When rutile MnF2 (P4_2/mnm, no. 136) is calculated with r²SCAN0, the calculated least direct gap is 6.11 eV. Measurements on MnF2 (P42/mnm) find a band gap of 9.0 eV (rutile).

We ran G0W0@r²SCAN on forsterite (Mg2SiO4) (at the r2SCAN geometry) and found that its calculated least direct gap is 8.36 eV. In experiments on Mg2SiO4 (Pnma), the band gap is 8.7 eV (forsterite, 300 K, normal-incidence specular reflectance).

When tetragonal Mn3Ta2O8 (I4_1/a, no. 88) (at the r2SCAN+U geometry) is calculated with r²SCANh, the calculated least direct gap is 3.46 eV.

When carlinite (Tl2S) (structure relaxed with r2SCAN+rVV10) is calculated with PBE0, the calculated least direct gap is 2.08 eV. Experiment gives it a band gap of 1.12 eV (anti-CdI2-type superstructure, optical absorption).

When tetragonal LaOBr (P4/nmm, no. 129) (at the r2SCAN geometry) is calculated with TASK, the calculated least direct gap is 5.19 eV. In the lab, it shows an optical gap of 5.35 eV (powder, diffuse reflectance edge).

We ran r²SCAN0 on stibnite Sb2S3 (Pnma, no. 62) (structure relaxed with r2SCAN+rVV10) and found that its calculated least direct gap is 2.68 eV. Experimentally, it has a smallest direct gap of 1.72 eV (single crystal, direct, optical absorption).

When orthorhombic As2O5 is calculated with HSE06 hybrid DFT, the calculated least direct gap is 3.82 eV.

When AlSb (F-43m) is calculated with HSEsol, the calculated least direct gap is 2.36 eV. Experiment gives AlSb (F-43m) a smallest direct gap of 2.2 eV.